Simulation summary

At the DFT-HSE06 level, Na2CuVO4 [Pmn21] shows a cell volume per atom of 13.6 Å3/atom. At the r2SCAN+D4 level, Bi2S5 [C2] shows a crystallographic density D_x of 5.06 g/cm3 and a ΔE vs. competing phases of 34 meV/atom. At the DFT-r2SCAN level, LiO2 [P6_3/mmc] shows an incompressibility of 63 GPa. At the r2SCAN+rVV10 level, SbTe5 [P-3m1] shows a cell volume per atom of 31.5 Å3/atom. According to DFT-r2SCAN, BaLa2Th(BO3)4 [P-1] (temperature: 300) has a highest directional κ_L at 300 K (r2SCAN) of 1.24 W/(m·K), an isotopically pure average lattice thermal conductivity at 300 K (r2SCAN, BTE) of 1.11 W/(m·K), a four-phonon scattering rate of heat-carrying phonons normalized to their total rate at 300 K (Boltzmann equation, r2SCAN functional) of 21.6 %, a phonon MFP at 50% of cumulative κ_L at 300 K from the Boltzmann transport equation with r2SCAN of 7.4 nm, a κ_ph,a (300 K, r2SCAN BTE) of 1.21 W/(m·K) and a κ_L along b at 300 K (r2SCAN, phonon BTE) of 1.02 W/(m·K). According to r2SCANh, ZnTiMoO6 [R3] has an ε_inf of 4.89, a frequency of the lowest-lying optic mode at the zone centre of 51 cm^-1 and a highest Γ-point phonon frequency including LO–TO splitting of 902 cm^-1. According to DFT-PBEsol, YCo2Si2 [I4/mmm] has a crystallographic density D_x of 6.15 g/cm3, a ΔE vs. competing phases of -76 meV/atom and a density of states at the Fermi level of 0.54 per eV per atom. At the a fit to the RPA's screening (on r2SCAN's bands) level, Mg2SnGeP4 [I-4] shows an inverse screening length μ of 1.17 Å⁻¹. In the lab, ZnS0.5Te0.5 (alloy) shows a band gap of 2.36 eV. According to DFT-HSE06, Zn2TeS [Cm] has a calculated E_gap of 2.16 eV. According to DFT-r2SCAN, Ba4Pd2Ge [I-42d] has a cell volume per atom of 34.8 Å3/atom. At the r2SCAN+rVV10 level, Tl6Ti2O7 [C2/m] shows a cell volume per atom of 20.0 Å3/atom. Experimentally, Ba0.5Sr0.5TiO3 (alloy, Pm-3m) has an optical gap of 3.2 eV (film, spin-coated at 8000 rpm on Si(100), annealed 850 C, reflectance Tauc plot). Experimentally, BaSrTi2O6 (alloy, Pm-3m) has a smallest direct gap of 3.96 eV (film, optical transmittance). According to DFT-HSE06, BaSrTi2O6 [Cm] has a calculated smallest direct gap of 3.88 eV and a calculated fundamental gap including spin–orbit effects of 3.61 eV. At the DFT-r2SCAN level, V2CH [I41/amd] shows a net spin moment of 0.00 Bohr magnetons per atom. At the DFT-r2SCAN level, MgV2N3 [R-3m] (remark: the magnetic order is undecided) shows a net spin moment of 0.00 Bohr magnetons per atom. In the lab, Li2Si2O5 (Ccc2) shows a volume of 11.23 Å³/atom (293 K, diffraction). At the DFT-r2SCAN level, Li2Si2O5 [Aem2] shows a cell volume per atom of 11.5 Å3/atom. At the DFT-PBEsol level, Pt3Ga2 [R-3] shows an enthalpy of formation of -0.58 eV per atom. According to Meep, on r2SCAN, W2CoNi4 [C2/m] (gap: HSE06, wavelength: 365, period: 100, width: 30, height: 150) has a wire-grid polarisation extinction ratio for 365 nm light of 39.7 dB and a wire-grid transmittance T at λ = 365 nm of 67 %. According to r2SCAN+U, TiVO3 [C2/m] has a cell volume per atom of 10.9 Å3/atom. At the G0W0@r2SCAN, with spin-orbit coupling where it matters, averaged at 300 K, over all directions level, ScSnS3 [R-3] (start: r²SCAN, carriers: holes) shows an avg. m_h* at the G0W0 level of 0.89 m_e. At the DFT-r2SCAN level, HfSiO4 [I41/amd] shows a r2SCAN-BTE phonon thermal conductivity at 300 K, maximised over all directions of 22.25 W/(m·K). According to r2SCAN+rVV10, PbHgSe2 [P3m1] has an enthalpy of formation of -0.41 eV per atom. According to r2SCAN+rVV10, CoScO3 [R3c] has a cell volume per atom of 9.7 Å3/atom. According to Boltzmann equation in r2SCAN, LaOS [Cmce] has a r2SCAN BTE coherent share of κ_lat at 300 K of 4.37 %, a ratio of maximum to minimum directional lattice thermal conductivity at 300 K from the Boltzmann transport equation with the r2SCAN functional of 1.84, a smallest principal value of the lattice thermal conductivity tensor at 300 K from the Boltzmann transport equation with r²SCAN of 3.84 W/(m·K), an average frequency-normalised phonon linewidth at 300 K (Boltzmann transport, r2SCAN) of 2.03 % and an isotropic average of the lattice thermal conductivity tensor at 300 K (Boltzmann transport, r2SCAN meta-GGA) of 5.94 W/(m·K). At the DFT-r2SCAN level, Ga2Al3SI9 [P1] shows a cell volume per atom of 44.4 Å3/atom. In experiments on HgIn2Se4 (defect chalcopyrite, I-4), the density is 6.3 g/cm³. According to DFT-r2SCAN, HgIn2Se4 [I-42m] has a crystallographic density D_x of 6.08 g/cm3, a ΔE vs. competing phases of -27 meV/atom and a cohesion energy of 2.79 eV per atom. According to DFT-r2SCAN, the BePO2N(31-2) surface [Cm] (remark: may be polar) has a specific surface energy of 1.72 J m-2. According to DFT-r2SCAN, Sr4GeSiB4O14 [P1] has an incompressibility of 103 GPa. At the DFT-r2SCAN level, the SmNiB4(101) surface [Pbam] (spin polarization neglected) shows a specific surface energy of 1.90 J m-2. At the r2SCAN+rVV10 level, (NO)(PF6) [P1] shows an enthalpy of formation of -2.15 eV per atom. According to DFT-r2SCAN, CsAu2 [Pmma] has a width of the hyperbolic energy window of 1.14 eV, a CIELAB chroma C*_ab of 30, a CIELAB L* of 63, a redness (a*) of -6, a b* value of 29 and a smallest eigenvalue of the plasma frequency tensor of 1.23 eV. According to a photodiode's simulation (drift-diffusion, with G0W0's gap and AMSET on r2SCAN's bands), Rb2Sn2O3 [R-3m] (wavelength: 580, thickness: 600, diameter: 10, bias: 0.5, gap: G0W0, bands: semilocal) (remark: for evenly absorbed light, since the calculation absorbs none) has a photodiode f_3dB of 21.65 GHz and a saturation photocurrent density of 5313.2 A/cm². At the r2SCAN+rVV10, at 300 K with vibrations level, SbICl2 [Pnma] shows a V(300 K) from r2SCAN with phonon contributions of 34.53 Å3/atom.